{"compound": "alpha-As₂Te₃", "space_group": "C2/m", "method": "DFT-LDA", "lowest optical phonon frequency at Γ (imaginary shown as negative) [cm⁻¹]": 47.08}
{"compound": "ordered WS₀.₅Se₁.₅", "space_group": "P3m1", "system": "uniaxial [11̄00] strain of +1.5%", "method": "PET-MAD-S 1.6+D3(BJ) (machine-learned potential)", "atomic volume [Å³ per atom]": 20.2}
{"compound": "Ni3Zn3GaPb", "space_group": "Amm2", "method": "PET-OMat-S (machine-learned potential)", "lowest optical phonon frequency at Γ (imaginary shown as negative) [cm⁻¹]": 28.25}
{"compound": "Sb₂Te₃", "space_group": "Pnma", "system": "+1% equibiaxial strain in (100)", "method": "PET-OMat-S+D3(BJ) (machine-learned potential)", "atomic volume [Å³ per atom]": 32.1, "experiment": "unstrained Sb2Te3 (R-3m): volume 31.24 Å³/atom (diffraction)"}
{"compound": "BaMgBiCl", "space_group": "P4/nmm", "method": "SCAN", "remark": "doubtful: it includes the strain energy of another functional's geometry", "formation enthalpy [eV/atom]": -1.24}
{"compound": "Cu₂O₃", "space_group": "Pn3̄m", "method": "DFT-LDA", "atomic volume [Å³ per atom]": 9.6}
{"compound": "ordered Sn₀.₅Si₂.₅N₄", "space_group": "R3̄m", "method": "HSE06@PBE", "calculated minimum direct band gap [eV]": 3.808}
{"compound": "InGa2P2Sb", "space_group": "Imm2", "method": "GGA-PBE", "density of states within about 0.2 eV of the Fermi energy [states/eV per atom]": 0.020}